First-principles data

* RaLi<sub>2</sub>SiSe<sub>4</sub> (I-42m): PET-MAD-S 1.6 (machine-learned potential) lowest optical phonon at the zone centre (negative if imaginary) 51.49 cm⁻¹
* PbMn<sub>3</sub> (P6<sub>3</sub>/mmc): rev-vdW-DF2 net moment 2.66 μB/atom
* Zr<sub>2</sub>BiKO<sub>6</sub> (P4mm): DFT-PBEsol mean electron mass 1.50 m_e
* A15 Nb3Ge (Pm-3n), +3% uniaxial strain along [001], other dimensions held: WC (remark: doubtful) energy relative to the unstrained cell 9.627 meV/atom
* Ir<sub>7</sub>Fe (Fm-3m), at 20 gigapascals: AM05 (remark: not the ground state) spin polarisation near the Fermi level 5.80 %, largest spin moment on one atom 0.847 μB
* Al<sub>2</sub>ZnO<sub>4</sub> spinel (Fd-3m), (110) in-plane biaxial strain of -1%: DFT (r2SCAN) static permittivity 8.4; vs experimental value: unstrained Al2ZnO4 (Fd-3m): static permittivity 8.6 (microwave dielectric measurement)
* rhombohedral TaNbCuAl3 (R3m, no. 160): DFT (r2SCAN) density 7.739 g/cm³, mean distance to the nearest neighbour 2.614 Å, lattice constant a 5.111 Å, lattice constant c 11.90 Å, mean distance from the Ta site to its 16 nearest neighbours 2.981 Å
* Ag2GaAlO4 (P-3m1): DFT (r2SCAN) volume 11.5 Å³/atom
* BiSbO<sub>4</sub> (Cm): r2SCAN-L volume 15.1 Å³/atom; vs experimental value: BiSbO4 (C2/c): volume 12.86 Å³/atom (293 K, diffraction)
* Cs4IF3 (Pm-3m): DFT (r2SCAN) (remark: doubtful: the cell and its end members may not have kept one structure) energy of mixing from CsF and CsI in the Fm-3m structure 273.4 meV/atom
* GaRbGeBr<sub>2</sub>Cl<sub>4</sub> (C2): DFT (LDA) hole mass (harmonic mean over directions) 2.274 m_e
* Zn2GeSiN4 (I-4): DFT-PBEsol bulk modulus 197 GPa
* zinc-blende MgSe (F-43m), -2.4% biaxial strain in the (111) plane: PBEsol+D3(BJ) computed band gap 2.63 eV; vs experimental value: unstrained MgSe (zinc blende, F-43m): band gap 4.05 eV (300 K)
* InScYN<sub>3</sub> (I4mm): DFT-PBEsol energy of formation -1.22 eV/atom
* Zr2Ag3 (P4/nmm), -2% biaxial strain in the (100) plane: r2SCAN+SOC density of states within about 0.2 eV of the Fermi level 0.557 states/eV per atom
* SnSiP<sub>2</sub> (I-42d): HSE03 density of states within about 0.2 eV of the Fermi level 0.057 states/eV per atom